Simulation summary

Ba3Lu4O9 [R3, No. 146], -0.75% [1-100] uniaxial strain | PBEsol (remark: without LO-TO splitting) | highest Γ-point phonon frequency 674 1/cm
Cu3Ni3Sn2 [Fmmm, No. 69], (100) in-plane biaxial strain of +1.5% | PBEsol | near-Fermi-level density of states (DOS, window half-width ≈ 0.2 eV) 0.576 states/eV per atom | avg. in-plane stress (+ = tension) 1.820 GPa
Y2Pt3RhAl2 [P3m1, No. 156] | PBEsol | ΔEf -1.08 eV/atom
Cd3ZnS2Te2 [R3m, No. 160] | r²SCAN | ΔEf -0.67 eV/atom
CsBe4P2As [P4/mmm, No. 123] | PBEsol (remark: doubtful: the gap is so narrow that the bands may be inverted) | directionally averaged hole effective mass (harmonic mean) 0.287 m0
HfTaNbIr [F-43m, No. 216] | HSE06 | lowest zone-center optical phonon frequency (negative if imaginary) 140.8 1/cm
YScIn2N4 [P4mm, No. 99] | LC-ωPBE | atomic volume 12.5 Å3/atom
AuCu [Pmmn, No. 59] | LAK | atomic volume 15.9 Å3/atom [experiment: AuCu (P4/mmm): volume 14.39 Å³/atom (diffraction)]
TiTaCo2Si2 [Amm2], -3.6% biaxial strain in the (010) plane, other dimensions held | r²SCAN | near-Fermi-level density of states (DOS, window half-width ≈ 0.2 eV) 0.638 states/eV per atom | strain energy Es 46.89 meV per atom | avg. in-plane stress (+ = tension) -17.48 GPa
TiOsAl2 [F-43m, No. 216] | SevenNet-l3i5 (machine-learned potential) | ΔEf -0.39 eV/atom
YZnAsO [R-3m, No. 166] | r²SCAN | directionally averaged hole effective mass (harmonic mean) 0.311 m0
Ga2Al4InP7 [Cm, No. 8] | r²SCAN | ΔEf -0.62 eV/atom
Ga2AlBP4 [R3m, No. 160] | r²SCAN | ΔEf -0.38 eV/atom
W2Nb5 [R-3m, No. 166], keeping the Ta2Nb5 lattice | BEEF-vdW | near-Fermi-level density of states (DOS, window half-width ≈ 0.2 eV) 1.200 states/eV per atom
Cs3RbNa2As2 [P3m1, No. 156] | SG4 | atomic volume 38.4 Å3/atom
Ca2ZnN2 [C2/m] | PBEsol | lowest zone-center optical phonon frequency (negative if imaginary) 111.0 1/cm | isotropic average of the lattice thermal conductivity tensor at 300 K 5.231 W m-1 K-1 | lattice thermal conductivity (κxx + κyy + κzz)/3 at 300 K with one isotope per element 5.317 W m-1 K-1
AlSb [F-43m], -1.2% biaxial strain in the (001) plane | DD-RSH-CAM | calculated bandgap energy 1.59 eV [experiment: unstrained AlSb (F-43m): band gap 1.6 eV]
Sc2SeO [R-3m, No. 166] | r²SCAN | ΔEf -2.33 eV/atom
AgInSTe [Cc, No. 9] | r2SCAN+rVV10 (remark: doubtful: it includes the strain energy of another functional's geometry) | ΔEf -0.44 eV/atom
PbSi3 [C2/m, No. 12] | LDA | atomic volume 23.1 Å3/atom
MgCd2Zn2S5 [Imm2, No. 44] | HSE06 | calculated minimum vertical band gap 2.755 eV
wurtzite magnesium telluride [P6_3mc, No. 186], shear strain of +4.5% between the [11-20] and [0001] directions | r²SCAN | strain energy Es 2.483 meV per atom | shear stress τ 0.523 GPa
ZrTeS4 [C2/m, No. 12] | RPA@r2SCAN | ΔEf -0.89 eV/atom
TaPtAl [I4mm, No. 107] | rev-vdW-DF2 | near-Fermi-level density of states (DOS, window half-width ≈ 0.2 eV) 0.317 states/eV per atom | mean carrier speed at the Fermi energy 4.186 10⁵ m/s
hexagonal lithium iodate | PBEsol | atomic volume 12.8 Å3/atom [experiment: volume 13.44 Å³/atom (diffraction)]
cadmium diarsenide [I4_122, No. 98], (001) in-plane biaxial strain of -1% | PBE0 | calculated bandgap energy 1.50 eV [experiment: unstrained CdAs2 (I4122): band gap 1.0 eV (298 K)]
CoBiS [Pmn2_1, No. 31] | HSE06 (remark: doubtful) | calculated bandgap energy 0.21 eV
CoAl3 [Cmcm, No. 63] | EAM (force field) | atomic volume 15.2 Å3/atom
ordered Mg0.2Hg0.8S [I-4m2, No. 119] | HISS | calculated minimum vertical band gap 1.373 eV | directionally averaged hole effective mass (harmonic mean) 0.324 m0
CaPdNiP2 [F222, No. 22] | HSE06 | atomic volume 15.4 Å3/atom
SrPbS2 [P4/mmm, No. 123] | HSE06 | calculated bandgap energy 1.28 eV
silver aluminum selenide [P3m1, No. 156], +1.5% strain along [1-100], no Poisson relaxation | evGW0@r2SCAN | calculated minimum vertical band gap 2.169 eV [experiment: unstrained AgAlSe2 (chalcopyrite, I-42d): band gap 2.55 eV]